First-principles data

crystal & symmetry & case & functional & result & experiment \\
\hline
TiAgIrAl & F-43m & on the lattice of TiRuIrAl & WC & density of states within about 0.2 eV of the Fermi energy 0.819 states/eV per atom; average electron speed at the Fermi level 2.825 10⁵ m/s & - \\
BN & #187 & WC-type input structure & DFT-HSE06 & calculated bandgap 0.00 eV & BN (hexagonal, P63/mmc): band gap = 5.97 eV (bulk) \\
beta-Li₃Sb & - & (001) in-plane biaxial strain of +1.6% & DFT-PBEsol & volume per atom 17.4 Å3/atom & unstrained Li3Sb (Fm-3m): volume = 17.75 Å³/atom (diffraction) \\
AlB2-type YB₂ & - & 6 GPa & DFT-PBE & volume per atom 11.7 Å3/atom & YB2 (P6/mmm) at ambient pressure: volume = 11.98 Å³/atom (diffraction) \\
GaAlP2 & P-4m2 & -2% biaxial strain in the (001) plane & DFT-r2SCAN & m_h* (harmonic average over directions) 0.294 mₑ; E_strain 7.652 meV atom⁻¹; average of the two in-plane principal stresses (tension taken as positive) -3.066 GPa & - \\
hexagonal close-packed Zn & - & 4 GPa & DFT-PBEsol & lattice constant a 2.565 Å; lattice constant c 4.818 Å; D_calc 7.912 g/cm3; ⟨d_NN⟩ 2.565 Å; shortest bond length from Zn to its first coordination sphere 2.565 Å; longest Zn bond length in the first coordination shell 2.828 Å & Zn (P63/mmc) at ambient pressure: density = 7.13 g/cm³ (at STP); Zn (hex, P63/mmc) at ambient pressure: a = 2.66 Å \\
pyrite-type PdAs₂ & - & - & WC & calculated bandgap 0.00 eV & - \\
2H-ZnS & - & -1% axial strain in the [0001] direction & DFT-PBEsol & lattice constant a 3.788 Å; lattice constant c 6.140 Å; D_calc 4.242 g/cm3; ⟨d_NN⟩ 2.312 Å; shortest bond length from Zn to its first coordination sphere 2.312 Å; longest Zn bond length in the first coordination shell 2.315 Å & unstrained ZnS (wurtzite 2H, P63mc): density = 4.09 g/cm³ (X-ray density); unstrained ZnS (wurtzite, P63mc): a = 3.814, c = 6.257 Å \\